Ag4PbBi in F-43m by HSE06 hybrid DFT => density of states within about 0.2 eV of the Fermi level 0.342 states/eV per atom
H5PCl2 in Imm2, orthorhombic by SevenNet-l3i5+D3(BJ) (machine-learned potential) => lowest optical phonon at the zone centre (negative if imaginary) 56.27 cm⁻¹
CuSiO3 in Pmma, -2.4% biaxial strain in the (001) plane by PBEsol+D3(BJ) (remark: not the ground state) => calculated band gap 0.20 eV [experiment: unstrained CuSiO3 (dehydrated dioptase, R-3): band gap = 3.52 eV (powder, 300 K, UV-VIS reflectance)]
Zn4SSe3 in Amm2, orthorhombic by Stillinger-Weber (force field) => volume 22.1 Å³/atom
C6H8N2O2 in P2_1/c, monoclinic by HSE06+D3(BJ) => lowest optical phonon at the zone centre (negative if imaginary) 41.55 cm⁻¹
GeSi3C3Sn in P3m1, trigonal, uniaxial [0001] strain of -3%, laterally clamped by PBEsol+SOC => density of states within about 0.4 eV of the Fermi level 0.113 states/eV per atom
LiO2I in C2/c, monoclinic by DFT (PBEsol) (remark: doubtful: the gap is so narrow that the bands may be inverted) => electron effective mass 0.34 m_e
Mg2ZrPbO6 in R3, rhombohedral, +3% biaxial (0001) strain at constant perpendicular cell length by MACE-MPA-0+D3(BJ) (machine-learned potential) => energy relative to the unstrained cell 23.30 meV/atom, mean in-plane stress, positive in tension 9.798 GPa
Sc3Cu4 in I4/mmm, tetragonal, -1.6% biaxial strain parallel to (001) by r2SCAN+rVV10 => density of states within about 0.2 eV of the Fermi level 0.542 states/eV per atom, spin polarisation near the Fermi level 33.13 %, largest spin moment on one atom 0.347 μB
TaTiSn2Se8 in C2/m by OFR2 => density of states within about 0.4 eV of the Fermi level 0.378 states/eV per atom
Pt3Ni4 in Immm, spins alternating (110) planes by r2SCAN meta-GGA => density 15.20 g/cm³, mean distance to the nearest neighbour 2.573 Å
FeWS2Se2 in C2/m by r2SCAN+rVV10 => density 6.576 g/cm³, mean distance to the nearest neighbour 2.425 Å, lattice constant a 13.19 Å, lattice constant b 3.302 Å, lattice constant c 5.937 Å, β of the conventional cell 115.6 °
CrCoCuCd in P4/nmm, tetragonal, lattice parameters set to CrCoCuIn values by DFT (PBEsol) => mean distance to the nearest neighbour 2.525 Å, mean distance from the Cd site to its 8 nearest neighbours 2.601 Å
urea (CH4N2O), P = 2 GPa by r2SCAN+D3(BJ) => volume 8.1 Å³/atom [experiment: CH4N2O (P-421m) at ambient pressure: volume = 9.11 Å³/atom (293 K, diffraction)]
Cu2AgAsSeS3 in Cm, monoclinic by r2SCAN meta-GGA => formation energy -0.23 eV/atom
Nb15In in Pm-3m, cubic, shear strain of +3% between the [001] and [110] directions by DFT (PBEsol) => calculated band gap 0.00 eV
KAg2SbCl6 in R3, rhombohedral by WC (remark: doubtful) => hole mass (harmonic mean over directions) 3.044 m_e
C4H10N2O4 in P21/c by DFT-LDA => calculated band gap 2.88 eV
La4PdPt3Si4 in P1, triclinic, P1 atomic arrangement by r2SCAN-L => calculated band gap 0.00 eV
RbVBr6 in F-43m, cubic by r2SCAN meta-GGA (remark: doubtful) => hole mass (harmonic mean over directions) 1.266 m_e
YNiGe2 in Cmcm, orthorhombic, +1% biaxial strain parallel to (010) by PET-OMAD-S (machine-learned potential) => energy relative to the unstrained cell 1.168 meV/atom, mean in-plane stress, positive in tension 1.080 GPa
ZrPt7 in Fm-3m, cubic, uniaxial [111] strain of +3%, laterally clamped by r2SCAN meta-GGA => density of states within about 0.2 eV of the Fermi level 0.971 states/eV per atom, uniaxial stress, positive in tension 9.732 GPa
MnFeNi6 in P4/mmm, tetragonal by MEAM (force field) => volume 11.3 Å³/atom
δ′-NbN in P63/mmc, +1.5% uniaxial strain along [11-20] by PET-OMat-S (machine-learned potential) => energy relative to the unstrained cell 3.207 meV/atom, uniaxial stress, positive in tension 6.155 GPa
Cd2Pt6Si in C2/m by PET-OMat-S (machine-learned potential) => bulk modulus 159 GPa
Cu2ZnZrSe4 in I-42m, tetragonal by SCAN+rVV10 => electron effective mass 0.62 m_e
Mn2Fe3Pd2Ni3 in P4/mmm by HSE06 hybrid DFT => density of states within about 0.2 eV of the Fermi level 0.283 states/eV per atom, spin polarisation near the Fermi level -22.42 %, largest spin moment on one atom 4.079 μB
FeCo2Rh in Pnma, orthorhombic by BLYP (remark: doubtful: it includes the strain energy of another functional's geometry) => formation energy 0.11 eV/atom
fcc cobalt by DFT (PBEsol) => volume 10.4 Å³/atom [experiment: volume = 11.17 Å³/atom (diffraction)]
C17H15NO4 in P1 by r2SCAN+D3(BJ)-ATM => volume 9.4 Å³/atom [experiment: volume = 10.02 Å³/atom (293 K, diffraction)]
Co3AuN in P-4m2 by PBEsol+SOC (remark: not the ground state) => largest spin moment on one atom 1.226 μB, largest orbital moment on one atom, in size 0.081 μB
Nb2C in P-3m1, +1% biaxial strain in the (11-20) plane by vdW-DF2 => volume 15.1 Å³/atom